Computed values

Formula	Space group	Case	Theory	Remark	Result	observed
Si5Ge3Sn2	Cm	-	SevenNet-0 (machine-learned potential)	-	shear modulus (Hill average) 21.09 GPa; Young's modulus (Hill average) 56.43 GPa; Poisson's ratio (Hill average) 0.338; Vickers hardness (empirical estimate) 3.185 GPa; longitudinal speed of sound in a polycrystal 4.565 km/s; transverse speed of sound in a polycrystal 2.259 km/s	-
Mo4W4Ta	I4/mmm, #139	-	SevenNet-0 (machine-learned potential)	-	shear modulus (Hill average) 29.77 GPa; Young's modulus (Hill average) 86.00 GPa; elastic constant C11 309.6 GPa; elastic constant C12 224.2 GPa; elastic constant C13 230.5 GPa; elastic constant C33 333.4 GPa	-
TiZnP2O8	C2/m, #12	-	MACE-MPA-0 (machine-learned potential)	-	shear modulus (Hill average) 32.46 GPa; Young's modulus (Hill average) 78.19 GPa; Poisson's ratio (Hill average) 0.204; longitudinal speed of sound in a polycrystal 5.118 km/s; transverse speed of sound in a polycrystal 3.120 km/s; elastic Debye temperature 441.1 K	-
ordered MgP0.5As1.5	Cmc2_1, #36	-	GAM	-	shear modulus (Hill average) 22.61 GPa; Young's modulus (Hill average) 58.37 GPa; Poisson's ratio (Hill average) 0.291; longitudinal speed of sound in a polycrystal 4.793 km/s; transverse speed of sound in a polycrystal 2.604 km/s	-
CaYPTe	R3m	on the lattice of CaLaPTe	r2SCAN meta-GGA	-	shear modulus (Hill average) 31.82 GPa; Young's modulus (Hill average) 75.12 GPa; elastic constant C11 84.46 GPa; elastic constant C12 17.40 GPa; elastic constant C13 17.90 GPa	-
LiSrSb	P6_3/mmc, #194	-	MACE-MPA-0 (machine-learned potential)	-	shear modulus (Hill average) 28.92 GPa; Young's modulus (Hill average) 68.87 GPa; elastic constant C11 82.61 GPa; elastic constant C12 14.97 GPa; elastic constant C13 23.08 GPa; elastic constant C33 51.37 GPa	-
LaAuCu2	Amm2	-	SevenNet-l3i5 (machine-learned potential)	-	shear modulus (Hill average) 20.91 GPa; Young's modulus (Hill average) 57.96 GPa; Poisson's ratio (Hill average) 0.386; longitudinal speed of sound in a polycrystal 3.367 km/s; transverse speed of sound in a polycrystal 1.453 km/s; elastic Debye temperature 181.9 K	-
SrInAlS4	P4/nbm	-	PET-OMat-S (machine-learned potential)	-	shear modulus (Hill average) 16.81 GPa; Young's modulus (Hill average) 42.83 GPa; elastic constant C11 49.64 GPa; elastic constant C12 18.46 GPa; elastic constant C13 15.39 GPa; elastic constant C33 96.44 GPa	-
bismuth telluride	C2/m, #12	-	vdW-DF2	-	shear modulus (Hill average) 9.75 GPa; Young's modulus (Hill average) 25.39 GPa; Poisson's ratio (Hill average) 0.302	Bi2Te3 (R-3m): shear modulus 18 GPa (polycrystal, 300 K, resonant ultrasound), Young's modulus 32 GPa
Ni7Ta	P-6m2, #187	-	EAM (force field)	-	shear modulus (Hill average) 79.10 GPa; Young's modulus (Hill average) 207.4 GPa; elastic constant C11 327.8 GPa; elastic constant C12 149.9 GPa; elastic constant C13 104.0 GPa; elastic constant C33 287.7 GPa	-
Al2GeS	I-42d	at 4 GPa	PET-OMAD-S (machine-learned potential)	-	shear modulus (Hill average) 29.48 GPa; Young's modulus (Hill average) 78.86 GPa; elastic constant C11 103.9 GPa; elastic constant C12 71.52 GPa; elastic constant C13 66.30 GPa; elastic constant C33 111.8 GPa	-
ZnCd2Se2Te	P3m1, #156	-	MACE-MPA-0 (machine-learned potential)	-	shear modulus (Hill average) 16.17 GPa; Young's modulus (Hill average) 43.01 GPa; elastic constant C11 68.09 GPa; elastic constant C12 30.94 GPa; elastic constant C13 26.49 GPa; elastic constant C33 75.96 GPa	-
Pd5Ni7	Cmmm	-	MACE-MPA-0 (machine-learned potential)	-	shear modulus (Hill average) 67.72 GPa; Young's modulus (Hill average) 180.5 GPa; Poisson's ratio (Hill average) 0.333; longitudinal speed of sound in a polycrystal 5.181 km/s; transverse speed of sound in a polycrystal 2.594 km/s; elastic Debye temperature 368.8 K	-
ordered In0.5Al0.5P0.5As0.5	P3m1, #156	lattice fixed to that of InAlPSb	PET-OMat-S (machine-learned potential)	-	shear modulus (Hill average) 30.29 GPa; Young's modulus (Hill average) 70.43 GPa; elastic constant C11 78.98 GPa; elastic constant C12 17.88 GPa; elastic constant C13 9.02 GPa; elastic constant C33 83.26 GPa	-
Ni4BSi	P4/mmm	-	PET-OMat-S (machine-learned potential)	-	shear modulus (Hill average) 61.22 GPa; Young's modulus (Hill average) 166.2 GPa; elastic constant C11 268.4 GPa; elastic constant C12 167.2 GPa; elastic constant C13 144.0 GPa; elastic constant C33 295.6 GPa	-
InAu2Gd2	P4/mbm, #127	-	PET-OMat-S (machine-learned potential)	-	shear modulus (Hill average) 21.97 GPa; Young's modulus (Hill average) 59.58 GPa; elastic constant C11 89.74 GPa; elastic constant C12 62.54 GPa; elastic constant C13 58.88 GPa; elastic constant C33 82.34 GPa	-
TiK2PoO6	Fm-3m, #225	-	PET-MAD-S 1.6 (machine-learned potential)	-	shear modulus (Hill average) 103.0 GPa; Young's modulus (Hill average) 252.2 GPa; elastic constant C11 321.6 GPa; elastic constant C12 68.57 GPa; elastic constant C44 89.67 GPa; Poisson's ratio (Hill average) 0.225	-
ErOH	F-43m, #216	-	MACE-MPA-0 (machine-learned potential)	doubtful: the cell is unstable against strain in DFT	shear modulus (Hill average) 70.08 GPa; Young's modulus (Hill average) 178.5 GPa; elastic constant C11 237.8 GPa; elastic constant C12 78.13 GPa; elastic constant C44 64.25 GPa; Poisson's ratio (Hill average) 0.274	-
PbSrCl6	R-3, #148	-	optPBE-vdW	-	shear modulus (Hill average) 6.10 GPa; Young's modulus (Hill average) 15.84 GPa; elastic constant C11 12.73 GPa; elastic constant C12 6.70 GPa; elastic constant C13 16.08 GPa	-
Sn3Cu8	C2/m, #12	-	SevenNet-0 (machine-learned potential)	-	shear modulus (Hill average) 16.32 GPa; Young's modulus (Hill average) 46.65 GPa; Poisson's ratio (Hill average) 0.429; longitudinal speed of sound in a polycrystal 3.870 km/s; transverse speed of sound in a polycrystal 1.362 km/s; elastic Debye temperature 187.6 K	-
Ir21B6Sn2	Fm-3m	-	MACE-MPA-0 (machine-learned potential)	-	shear modulus (Hill average) 80.18 GPa; Young's modulus (Hill average) 221.8 GPa; elastic constant C11 445.5 GPa; elastic constant C12 250.2 GPa; elastic constant C44 70.26 GPa; Poisson's ratio (Hill average) 0.383	-
TiTa3C2Ge2	P3m1, #156	-	PET-MAD-S 1.6 (machine-learned potential)	-	shear modulus (Hill average) 82.78 GPa; Young's modulus (Hill average) 215.0 GPa; elastic constant C11 258.4 GPa; elastic constant C12 108.8 GPa; elastic constant C13 158.7 GPa; elastic constant C33 238.7 GPa	-
Cu2Ag2Co3	Cm, #8	-	EAM (force field)	-	shear modulus (Hill average) 30.56 GPa; Young's modulus (Hill average) 85.19 GPa; Poisson's ratio (Hill average) 0.394; longitudinal speed of sound in a polycrystal 4.345 km/s; transverse speed of sound in a polycrystal 1.820 km/s; elastic Debye temperature 258.3 K	-
CuNi3	Pmmn, #59	-	MACE-MPA-0 (machine-learned potential)	-	shear modulus (Hill average) 70.84 GPa; Young's modulus (Hill average) 185.7 GPa; Poisson's ratio (Hill average) 0.311; longitudinal speed of sound in a polycrystal 5.384 km/s; transverse speed of sound in a polycrystal 2.821 km/s; elastic Debye temperature 420.2 K	-